DFT results

Calculations on CdSnPbCl6 (space group P312) with HSE03 yield a computed band-gap energy of 2.4 eV.
Calculations on Nb$_{2}$WZrHfN$_{5}$ (space group Imm2, orthorhombic) with SevenNet-l3i5 (machine-learned potential) yield a ΔH$_{f}$ of -1.1 eV atom⁻¹.
Calculations on MoTiTe$_{4}$ (space group P$\bar{6}$m2, hexagonal) (-1% uniaxial strain parallel to [1$\bar{1}$00]) with rev-vdW-DF2 yield an a of 3.598 Å, a cell length c of 13.82 Å, a ρ of 6.966 g cm⁻³, a mean nearest-neighbour distance of 2.750 Å, a shortest Ti–neighbor distance in the first coordination shell of 2.762 Å and a longest center-to-vertex distance in the Ti coordination polyhedron of 2.769 Å.
With PET-OMat-S (machine-learned potential), we obtain for WNb$_{2}$Ta$_{2}$Si$_{5}$ (space group R$\bar{3}$m, rhombohedral) a lowest ω$_{opt}$(Γ) (< 0 if imaginary) of 64.15 cm-1.
Calculations on Ga$_{4}$As$_{3}$Bi (space group Pmm2, orthorhombic) (under 2 GPa pressure) with GGA-PBEsol yield an a of 4.069 Å, a length of lattice vector b of 8.159 Å, a cell length c of 5.769 Å, a ρ of 6.179 g cm⁻³, a mean nearest-neighbour distance of 2.463 Å and a shortest As–neighbor distance in the first coordination shell of 2.419 Å.
Calculations on VWN2 (space group Amm2) with vdW-DF-cx yield a density of states within about 0.2 eV of the Fermi energy of 0.484 states/eV per atom.
In the lab, unstrained TiO2 (anatase, I41/amd) shows a hole mass of 0.8 m_e. With DFT-LDA, we obtain for anatase (TiO$_{2}$) (under biaxial strain of -3% in the (110) plane) (remark: doubtful) a directionally averaged hole effective mass (harmonic mean) of 1.328 m0.
With r2SCAN meta-GGA, we obtain for ZnNiCoF$_{6}$ (space group P4$_{2}$nm, tetragonal) a maximum local spin moment of 2.760 μB.
With PET-OMat-S (machine-learned potential), we obtain for Y4Sc2InBN8 (space group Pm) a shear modulus (VRH average) of 52.47 GPa, a VRH-averaged elastic modulus E of 136.6 GPa, a polycrystalline Poisson's ratio ν (Hill average) of 0.302, a polycrystalline longitudinal sound velocity of 6.070 km/s, a shear sound speed (polycrystalline) of 3.235 km/s and a Debye characteristic temperature from elastic data of 444.9 K.
As measured, HfO2 (Fm-3m) has a volume of 11.15 Å³/atom (diffraction). With LAK, we obtain for cubic HfO$_{2}$ (space group Fm$\bar{3}$m, cubic) an atomic volume of 11 Å^3/atom.
With HSE06 hybrid DFT, we obtain for a sheet of TiF3 a maximum local spin moment of 0.931 μB.
Calculations on KLaSn2O6 (space group P4/mmm) with GGA-PBEsol yield a m$_{e}$* of 0.21 m0.
Calculations on NbCrO$_{4}$ (space group Cmmm, orthorhombic) (+2.25% uniaxial strain parallel to [010]) with HSE06 hybrid DFT yield a maximum local spin moment of 2.464 μB.
Calculations on Sn$_{4}$WTi (space group Fdd2, orthorhombic) (under biaxial strain of +1.5% in the (001) plane) with GGA-PBEsol yield a computed band-gap energy of 0.0 eV.
With GFN1-xTB (tight binding), we obtain for NiCo$_{3}$GeSi$_{3}$ (space group R3, rhombohedral) (strained +0.75% in shear between [11$\bar{2}$0] and [1$\bar{1}$00]) an E(ε) − E(0) of 0.141 meV per atom and a shear stress of 0.494 GPa.
With GGA-PBEsol, we obtain for Tl$_{2}$Pt$_{10}$AsP (space group Pmmm, orthorhombic) (-0.8% uniaxial strain parallel to [100]) a longest center-to-vertex distance in the Pt coordination polyhedron of 2.951 Å and a mean ε$_{trans}$ of 0.331 %.
Calculations on Ta$_{2}$LiKO$_{6}$ (space group R32, rhombohedral) with GGA-PBE (remark: doubtful: it includes the strain energy of another functional's geometry) yield a ΔH$_{f}$ of -2.6 eV atom⁻¹.
With GGA-PBEsol, we obtain for Ga$_{4}$NPAs$_{2}$ (space group I$\bar{4}$, tetragonal) (under biaxial strain of +2% in the (001) plane, other dimensions fixed) a computed min. direct gap of 0.175 eV.
With PBE+U, we obtain for ZnPtGd$_{4}$ (space group F$\bar{4}$3m, cubic) a maximum local spin moment of 7.050 μB.
Calculations on a two-dimensional structure of InAsSTe$_{2}$ (lattice parameters set to InSbSTe$_{2}$ values) with GGA-PBE (remark: doubtful) yield an electron affinity of 5.8 eV.
When Zn2MgO3 (alloy, P63mc) is measured, the band gap is 3.99 eV (film, optical transmission). With HSE06@PBE, we obtain for Zn$_{2}$MgO$_{3}$ (space group Cm, monoclinic) (under biaxial strain of +2% in the (010) plane, other dimensions fixed) a computed band-gap energy of 3.0 eV.
With GGA-PBEsol, we obtain for NiZnSSe (space group Cm) a density of states within about 0.4 eV of the Fermi energy of 0.791 states/eV per atom and a maximum local spin moment of 0.543 μB.
With GGA-PBE, we obtain for rhombohedral KNbO3 (space group R3m) (-0.5% uniaxial strain along [11-20]) (remark: doubtful) a directionally averaged hole effective mass (harmonic mean) of 1.609 m0.
Calculations on TiMoN2 (space group C2/m) (+1.6% biaxial strain in the (100) plane) with GGA-PBE yield a density of states within about 0.4 eV of the Fermi energy of 0.355 states/eV per atom.
With r²SCAN+rVV10, we obtain for Ti3WIrCu5 (space group Amm2) (at 6 GPa) a density of states within about 0.2 eV of the Fermi energy of 0.615 states/eV per atom.
With AM05, we obtain for Ta$_{3}$LaCa$_{3}$O$_{12}$ (space group R3m, rhombohedral) a m$_{e}$* of 0.74 m0.
With GGA-PBEsol, we obtain for Sn$_{3}$Ge$_{3}$N$_{8}$ (space group Pm, monoclinic) (under biaxial strain of +2.25% in the (001) plane, other dimensions fixed) an E(ε) − E(0) of 10.04 meV per atom and an average in-plane normal stress (+ tensile, − compressive) of 5.456 GPa.
With GGA-PBE, we obtain for Sn$_{8}$CdMgSe$_{10}$ (space group P3m1, trigonal) a computed band-gap energy of 0.0 eV.
Calculations on WTiO$_{5}$ (space group Pmc2$_{1}$, orthorhombic) (strained +2.25% in shear between [001] and [010]) with TPSS (remark: doubtful: the cell may not be fully relaxed) yield a directionally averaged hole effective mass (harmonic mean) of 1.776 m0.
Calculations on a sheet of HfMoS4 (+0.75% biaxial strain in its plane) with PBE+SOC yield a density of states within about 0.2 eV of the Fermi energy of 0.562 states/eV per atom, an E(ε) − E(0) of 1.599 meV per atom and a mean in-plane stress (σ$_{xx}$ + σ$_{yy}$)/2 (negative in compression) of 0.943 N/m.
With GGA-PBE, we obtain for GaInAs$_{2}$ (space group Cm, monoclinic) (Cm ordered phase, 44% dissimilar pairs) a ΔH$_{f}$ of -0.3 eV atom⁻¹.
With GGA-PBE, we obtain for NbTaLiNaO$_{6}$ (space group R3, rhombohedral) (under biaxial strain of +3.6% in the (0001) plane, other dimensions fixed) an E(ε) − E(0) of 17.53 meV per atom and an average in-plane normal stress (+ tensile, − compressive) of 6.250 GPa.